Computed values

| crystal | symmetry | case | method | remark | result | expt. |
|---|---|---|---|---|---|---|
| Ti3Ag | Pm-3n, cubic | ε_biax = -1% in the (001) plane | hybrid DFT (HSE06) | - | density of states N(E) averaged over approximately E_F ± 0.2 eV 0.702 states/eV per atom; strain-induced change in total energy 2.079 meV/atom; mean in-plane stress (negative in compression) -2.329 GPa | - |
| ordered Cs0.5K0.5Br | R-3m, rhombohedral | - | r2SCAN+rVV10 | - | average volume per atom 40.6 Å³ per atom | - |
| GaB3N4 | P-43m, cubic | - | hybrid DFT (HSE06) | - | enthalpy of formation -0.75 eV/atom | - |
| ordered Mg0.5Hg0.5Se | P-4m2, tetragonal | ε_biax = +2.4% in the (001) plane | DFT (PBEsol) | - | average volume per atom 27.7 Å³ per atom | - |
| Hf2ZnN | P63/mmc | at 4.5 GPa | DFT (r2SCAN) | - | unit-cell edge length a 3.194 Å; unit cell dimension c 13.68 Å; crystal density 11.99 g/cm^3; avg. NN distance r_NN 2.379 Å; minimum distance from Zn to its nearest neighbors 2.858 Å; maximum first-shell Zn–neighbour separation r_max 3.194 Å | - |
| La2NiZn | Amm2 | - | DFT (r2SCAN) | - | softest optical mode frequency at q = 0 (negative if unstable) 50.43 cm^-1 | - |
| AgAl3As2Se2 | P-4m2, tetragonal | - | N12-SX | - | calculated min. direct gap 2.204 eV; directional harmonic mean hole mass ⟨1/m_h*⟩⁻¹ 0.417 m0 | - |
| Na2CsNbO4 | I-42m, tetragonal | ε_biax = -1% in the (001) plane | DFT (r2SCAN) | - | static ε_r 6.3 | - |
| Cu4Ni2Sn3Sb3 | R32, rhombohedral | - | PET-OMat-S (machine-learned potential) | - | enthalpy of formation -0.10 eV/atom | - |
| Zn2GeO4 | Cmmm, orthorhombic | - | DFT (PBEsol) | - | average volume per atom 10.4 Å³ per atom | Zn2GeO4 (R-3): volume = 13.41 Å³/atom (diffraction) |
| Ta2TiWC3 | R3m, rhombohedral | - | DFT (PBEsol) | - | B_0 292 GPa | - |
| AuInTe4 | C2/m, monoclinic | ε_biax = +1.5% in the (001) plane | DFT (PBEsol) | - | maximum first-shell In–neighbour separation r_max 2.968 Å; ε_zz (z normal to the (001) plane) -0.935 % | - |
| LaHf2Ga2 | I4/mmm, tetragonal | - | DFT (r2SCAN) | - | density of states N(E) averaged over approximately E_F ± 0.2 eV 1.093 states/eV per atom; free-carrier plasma energy averaged over all directions 4.170 eV; ω_p (basal plane) 3.660 eV; c-axis Drude plasma frequency 5.037 eV; ρ_0λ averaged over transport directions 12.17 10⁻¹⁶ Ω m²; in-plane ρλ product 13.95 10⁻¹⁶ Ω m² | - |
| Ca2Rh3P | R-3m | - | hybrid DFT (HSE06) | without LO-TO splitting | maximum zone-center phonon frequency (no LO-TO splitting) 283 cm^-1 | - |
| Mg3Y2La | P4/mmm, tetragonal | - | MACE-MPA-0 (machine-learned potential) | - | average volume per atom 28.7 Å³ per atom | - |
| CaHgF4 | P4/mmm, tetragonal | periodic 1/1 multilayer | DFT (PBEsol) | - | polycrystalline shear modulus in the Voigt-Reuss-Hill approximation 27.29 GPa; Hill Young's modulus E_H 74.68 GPa; polycrystalline Poisson's ratio ν (Hill average) 0.368; aggregate compressional wave velocity V_P 4.543 km s⁻¹; isotropic aggregate V_S 2.075 km s⁻¹; Θ_D (elastic) 290.1 K | - |
| Bi3SbS4Br4 | P1, triclinic | ε_biax = +2.4% in the (100) plane | HSE06+D3(BJ) | - | calculated E_g 1.95 eV | - |
| K2GaScO4 | P2/m, monoclinic | - | r2SCAN+rVV10 | doubtful | directional harmonic mean hole mass ⟨1/m_h*⟩⁻¹ 1.087 m0 | - |
| YNbO4 | P2/c | +2.4% uniaxial strain along [100] | DFT (r2SCAN) | - | strain-induced change in total energy 5.341 meV/atom; σ_uniaxial (tensile > 0) 5.890 GPa | - |
| La2ZnPdO6 | R-3, rhombohedral | - | DFT (PBEsol) | - | Θ_D (elastic) 379.6 K | - |
| ScAl3O6 | P-6m2 | - | DFT (r2SCAN) | - | conduction-band effective mass 0.67 m0 | - |
| TaAu | P4/nmm, tetragonal | -1.2% strain applied along the [100] axis | SCAN | - | density of states N(E) averaged over approximately E_F ± 0.2 eV 0.738 states/eV per atom; mean Fermi speed 5.294 10⁵ m/s | - |
| Rh2As2SeS | P2_1, monoclinic | - | PET-OMAD-S+D3(BJ) (machine-learned potential) | - | isotropic aggregate V_S 3.253 km s⁻¹; Θ_D (elastic) 426.5 K | - |
| Mg2Ge2P3Bi | C2 | - | DFT (PBEsol) | - | B_0 55 GPa | - |
| CsRbSbF5 | Amm2, orthorhombic | ε_biax = -1.6% in the (100) plane | hybrid DFT (HSE06) | - | calculated min. direct gap 6.220 eV | - |
| Zr3NbPd8 | C2/m, monoclinic | - | PBEsol+DMFT | - | maximum dynamically screened moment of a d shell in the paramagnetic state 0.093 Bohr magnetons; max. d-shell μ_inst 1.715 Bohr magnetons; quasiparticle mass renormalisation 1.026 | - |
| NbPt | Pmma | +1.8% shear strain between [010] and [001] | SG4 | - | density of states N(E) averaged over approximately E_F ± 0.2 eV 0.835 states/eV per atom; mean Fermi speed 4.090 10⁵ m/s; strain-induced change in total energy 1.304 meV/atom; tangential stress 1.467 GPa | - |
| LaAlTa2O8 | Imm2, orthorhombic | - | DFT (r2SCAN) | - | enthalpy of formation -3.22 eV/atom | - |
| Ni2AlSi2 | P-3m1, trigonal | - | MACE-MPA-0 (machine-learned potential) | - | enthalpy of formation -0.46 eV/atom | - |
| Mg2IrAl3 | R-3m | - | vdW-DF3-opt2 | - | average volume per atom 16.7 Å³ per atom | - |
| AlZn3 | R-3m, rhombohedral | ε_biax = +1.5% in the (0001) plane | DFT (r2SCAN) | without LO-TO splitting | maximum zone-center phonon frequency (no LO-TO splitting) 273 cm^-1 | - |
| Pb2Cd2S3Te | Cm | - | DFT (PBEsol) | doubtful: this method may have relaxed the cell to another structure than the given one | calculated min. direct gap 0.826 eV | - |